| Formula | Space group | Case | Functional | Remark | Result | lab value |
|---|---|---|---|---|---|---|
| CS2 | Cmce | - | r²SCAN+rVV10 | - | length of lattice vector a 6.129 angstrom; unit cell dimension b 5.367 angstrom; lattice parameter c 9.207 angstrom; mass density 1.670 g/cc; average nearest-neighbor distance ⟨d_NN⟩ 1.553 angstrom; min. NN distance for C 1.553 angstrom | a = 6.344, b = 5.524, c = 8.997 Å (single crystal, 143 K, single-crystal X-ray diffraction, on the paper's own axes), density = 1.554 g/cm³ |
| Au2Pt9Mn | P4/mmm | - | LDA | - | electronic density of states near the Fermi level (within about 0.4 eV) 1.015 states/eV per atom; spin polarisation in the vicinity of the Fermi level 10.26 %; highest spin magnetic moment among all atomic sites 3.443 μ_B | - |
| V4Fe2NiPtSn4 | I-4 | on the lattice of Nb4Fe2NiPtSn4 | MACE-MPA-0 (machine-learned potential) | - | c44 22.87 GPa; Hill-averaged Poisson ratio 0.357; v_L (polycrystal) 4.084 km s⁻¹; polycrystalline transverse sound velocity 1.928 km s⁻¹; Debye temperature Θ_D from the average sound velocity 245.2 K | - |
| In3AlRh2Cu2Fe4Hf4 | Fmm2 | -0.5% biaxial strain in the (001) plane | HSE06 | - | net magnetization 0.3 Bohr magnetons per atom | - |
| SnPb3S3Se | R3m | - | PET-OMAD-S (machine-learned potential) | - | volume 26 Å³/atom | - |
| InNiY | P-62m | +3% biaxial strain in the (10-10) plane, other dimensions held | SevenNet-l3i5 (machine-learned potential) | - | total energy per atom referenced to zero strain 18.59 meV/atom; avg. in-plane stress (+ = tension) 4.548 GPa | - |
| InPd2Zn | Fm-3m | - | HSE06 | - | electronic density of states near the Fermi level (within about 0.2 eV) 0.291 states/eV per atom; mean Fermi speed 12.33 10⁵ m/s | - |
| Ca3Mn2CoRu3As6 | F222 | - | r2SCAN | doubtful | net magnetization 0.3 Bohr magnetons per atom | - |
| In2HgPt3 | P4/mmm | +1.5% biaxial strain in the (001) plane | r2SCAN | - | relative change in the (001) interplanar spacing -2.575 % | - |
| Au2Nb3 | I4/mmm | -0.5% biaxial strain in the (001) plane | r2SCAN | - | length of lattice vector a 3.383 angstrom; lattice parameter c 15.36 angstrom; mass density 12.71 g/cc; average nearest-neighbor distance ⟨d_NN⟩ 2.837 angstrom; distance from gold to the closest atom in its first coordination shell 2.836 angstrom; distance from Au to its farthest first-shell neighbor 3.383 angstrom | unstrained Au2Nb3 (I4/mmm): a = 3.38, c = 15.18 Å (diffraction) |
| ZnPtMnTi | I-4m2 | - | MACE-MPA-0 (machine-learned potential) | doubtful | ΔH_f -0.5 eV per atom | - |
| In3Se2S | Immm | - | PBEsol | - | calculated bandgap energy 0.0 eV | - |